{"formula": "monoclinic CH3BCl5NSi", "sg": "P21/m, monoclinic", "xc": "rVV10", "mean atomic volume [Å3/atom]": 17.6, "lab value": "volume = 18.13 Å³/atom (100 K, diffraction)"}
{"formula": "Ca2PbCl6", "sg": "P-31m", "case": "P-31m order with 67% unlike pairs", "xc": "r²SCAN+D3(BJ)", "mean atomic volume [Å3/atom]": 28.7}
{"formula": "monoclinic S", "sg": "C2/m, monoclinic", "case": "at p = 2 GPa", "xc": "rev-vdW-DF2", "mean atomic volume [Å3/atom]": 21.1, "lab value": "S (Fddd) at ambient pressure: volume = 25.76 Å³/atom (298 K, diffraction)"}
{"formula": "orthorhombic In4Co", "sg": "Ibam, orthorhombic", "xc": "r²SCAN", "mean atomic volume [Å3/atom]": 22.4}
{"formula": "monoclinic PbCd3S4", "sg": "Pm, monoclinic", "case": "under biaxial strain of +1.5% in the (001) plane", "xc": "LAK", "mean atomic volume [Å3/atom]": 29.1}
{"formula": "orthorhombic TaMo3", "sg": "Immm, orthorhombic", "xc": "PBEsol", "mean atomic volume [Å3/atom]": 15.8}
{"formula": "Pb2Zn3HgTe6", "sg": "C2/m", "xc": "PBEsol", "mean atomic volume [Å3/atom]": 26.7}
{"formula": "tetragonal RhCo2Ni9", "sg": "P4/mmm, tetragonal", "xc": "PBEsol", "mean atomic volume [Å3/atom]": 10.7}